crystal; symmetry; system; theory; remark; result; observed
Ir2Si (013) surface; Pnma; -; DFT-r2SCAN; -; WF 5.21 eV; -
Al2Ba3Si2; Immm; -; DFT-PBEsol; -; net magnetic moment μ 0.00 μB per atom; -
LaRuSb; P4/nmm; -; DFT-r2SCAN; -; ΔHf -0.79 eV atom⁻¹; -
caesium lithium tungstate; I-4; -; DFT-r2SCAN; -; V/N 20.6 A^3/atom; -
SrBa2H6; P-62m; -; DFT-r2SCAN; -; V/N 16.9 A^3/atom; -
CsCl-type LaTl; Pm-3m; (211) surface; DFT-PBE; -; WF 3.03 eV; -
Ge:Al (N_Al = 10^20 cm⁻³, T_growth = 850 °C); -; -; VASP (PBEsol); an upper limit; base-10 logarithm of the compensating charge per cubic centimeter 12; -
Zn2BaO3; Cmc21; -; DFT-r2SCAN; -; ΔHf -2.05 eV atom⁻¹; -
LaNa; P-3m1; -; BEEF-vdW; -; V/N 37.4 A^3/atom; -
KHTe; R3m; -; r2SCAN+rVV10; -; V/N 30.1 A^3/atom; -
BeCN2; Cmc21; -; r2SCAN+rVV10; -; V/N 8.2 A^3/atom; -
SnS (Na doping 10^19.46/cm³, Pb doping 10^19.4/cm³, growth temp. 200°C, anion share 1); -; -; HSE (33% exact exchange) defect energies in mass action; -; "log10 of the free hole concentration p in cm⁻³ 19.46; base-10 logarithm of the compensating charge per cubic centimeter 14.52; log10 of the solubility limit in cm⁻³ 18.40; chemical-potential supersaturation 0.213 eV"; -
Zn recoil in GaN under +1% strain; -; -; DFT-PBEsol; -; "Frenkel pair energy 7.78 eV; relaxation volume of the pair 12.9 Å³"; -
GaCuLa2Si (010) surface; Cmcm; -; DFT-r2SCAN; -; WF 2.46 eV; -
Mo12Ru6SnSe24; P-1; -; DFT-r2SCAN; -; ΔHf -0.62 eV atom⁻¹; -
SnTa3B; Cmcm; -; r2SCAN+rVV10; -; V/N 16.0 A^3/atom; -
Cu with 0.4% Nb, 30 nm grains and Σ5(310) boundaries; -; -; PBE activation and segregation energies in a Korhonen-type stress, solute and void model; -; log10 lifetime (h) 6.38; -
alpha-gallia; -; -; r2SCAN+rVV10; -; average electron effective mass 0.26 m₀; Ga2O3 (alpha (corundum, rhombohedral), R-3c): electron mass = 0.316 m_e (film, along c, infrared ellipsometry)
PbPtGd; P-62m; -; DFT-r2SCAN; -; ΔHf -0.93 eV atom⁻¹; -
Tl3LiCl6; Fm-3m; -; r2SCAN+rVV10; -; ΔHf -1.30 eV atom⁻¹; -
CaSr2TeO6; R-3; -; DFT-r2SCAN; -; V/N 13.9 A^3/atom; CaSr2TeO6 (P21/c): volume = 13.91 Å³/atom (diffraction)
Si, doped with 10^20.16 cm⁻³ Ga and 10^20.1 cm⁻³ Sn, grown at 900 °C; -; -; VASP (PBEsol with hybrid band edges); in holes, at the solubility limit; common logarithm of the doping limit per cubic centimetre 19.47; -
Rb2TeF6; Fm-3m; -; DFT-HSE06; -; theoretical direct gap Eg^dir 5.43 eV; -
Er2Pt; Pnma; (001) surface; DFT-r2SCAN; -; γ_surf 1.11 J/m^2; -
CdI; P21/m; -; r2SCAN+D4; -; density 5.08 g/cc; -
Sc2SrSe4; Pnma; start: r²SCAN; G₀W₀@r2SCAN; -; "smallest direct energy gap from single-shot GW with r²SCAN orbitals and eigenvalues 2.35 eV; energy of the minimum direct gap above Eg in r²SCAN-based G₀W₀ 0.00 eV"; -
TiGeSb (001) surface; P4/nmm; -; DFT-r2SCAN; -; γ_surf 0.89 J/m^2; -
Ce2BCN (010) surface; Cmcm; -; r2SCAN+rVV10; -; WF 1.83 eV; -
Be3BaKP3 (001) surface; P4/nmm; -; r2SCAN+rVV10; -; WF 1.80 eV; -
AuLu6Na5S12; C2; -; DFT-HSE06; -; theoretical bandgap energy 3.11 eV; -
wurtzite cadmium(II) selenide; P63mc; -; DFT-r2SCAN; -; "density 5.50 g/cc; E_hull (compound itself excluded from the hull) -416 meV atom⁻¹; cohesive energy per atom 2.56 eV atom⁻¹"; density = 5.6738 g/cm³ (wurtzite, 298 K, X-ray density), cohesive energy = 2.51 eV per atom (heats of formation)
iodine(V) fluoride; I4; -; DFT-r2SCAN; -; average electron effective mass 1.87 m₀; -